DFT results

At the DFT-r2SCAN level, monoclinic BiNb2Ti4 in C2, no. 5 shows a volume of 18.6 Å³/atom. According to r²SCAN+U, rhombohedral WYBa2O6 in R-3m, no. 166 has a volume of 14.9 Å³/atom. According to r²SCAN+rVV10, Rb2BeGeBr6 in R3 has a volume of 33.5 Å³/atom. According to DFT-r2SCAN, triclinic K8Cr4UO24N2 in P-1, no. 2 has a volume of 16.0 Å³/atom. At the DFT-r2SCAN level, orthorhombic AlRh2 in Pnma, no. 62 shows a volume of 13.6 Å³/atom. According to DFT-r2SCAN, Rb3CdSn4 in Pmmn has a volume of 40.7 Å³/atom. According to r²SCAN+U, cubic double perovskite ReCrSr2O6 has a volume of 11.9 Å³/atom. According to DFT-r2SCAN, monoclinic Fe9Ge in C2/m, no. 12 has a volume of 11.8 Å³/atom. At the DFT-r2SCAN level, hexagonal Rh3GdB2 in P6/mmm, no. 191 shows a volume of 13.2 Å³/atom. As measured, it has a volume of 13.11 Å³/atom (diffraction). At the DFT-r2SCAN level, monoclinic BiAg3F6 in P2_1/c, no. 14 shows a volume of 15.9 Å³/atom. According to DFT-r2SCAN, rhombohedral Ag2Pd7La3 in R-3m, no. 166 has a volume of 19.7 Å³/atom. At the DFT-r2SCAN level, rhombohedral VNa3O3Se in R3c, no. 161 shows a volume of 16.6 Å³/atom. According to r²SCAN+U+rVV10, MnBr4 in P2/c has a volume of 27.2 Å³/atom. According to r²SCAN+rVV10, Cs2BeCrS4 in Fddd has a volume of 28.2 Å³/atom. According to DFT-r2SCAN, orthorhombic Rh4NiFe3 in Pmmm, no. 47 has a volume of 13.2 Å³/atom. At the r²SCAN+rVV10 level, C11H10Cl2N2NiO in P-1 shows a volume of 10.7 Å³/atom.